{"formula": "HfTa₃O₈", "sg": "I4/mmm", "xc": "WC", "remark": "doubtful: it includes the strain energy of another functional's geometry", "ΔEf [eV atom⁻¹]": -2.88}
{"formula": "YSc2Au3", "sg": "P4/mmm", "xc": "HSE06", "remark": "doubtful: it includes the strain energy of another functional's geometry", "ΔEf [eV atom⁻¹]": -0.86}
{"formula": "AsCl₅", "sg": "P2₁/c", "xc": "optB88-vdW", "remark": "doubtful: it includes the strain energy of another functional's geometry", "ΔEf [eV atom⁻¹]": -0.60}
{"formula": "Mn7Co", "sg": "R-3m", "xc": "SevenNet-0 (machine-learned potential)", "ΔEf [eV atom⁻¹]": 0.02}
{"formula": "RhIrFe₂Ti₄", "sg": "P4/mmm", "xc": "PET-OMat-S (machine-learned potential)", "ΔEf [eV atom⁻¹]": -0.61}
{"formula": "Cu₂GeS₃", "sg": "Imm2", "xc": "PET-OMat-S (machine-learned potential)", "ΔEf [eV atom⁻¹]": -0.33, "experiment": "Cu2GeS3 (Cc): formation enthalpy = -213.7 kJ/mol (298 K, EMF with Cu4RbCl3I2 solid electrolyte)"}
{"formula": "TaRb₃S₄", "sg": "I4̄3m", "xc": "PET-OMat-S (machine-learned potential)", "ΔEf [eV atom⁻¹]": -1.25}
{"formula": "Mg4Pd3Zn", "sg": "R-3m", "xc": "optB86b-vdW", "remark": "doubtful: it includes the strain energy of another functional's geometry", "ΔEf [eV atom⁻¹]": -0.57}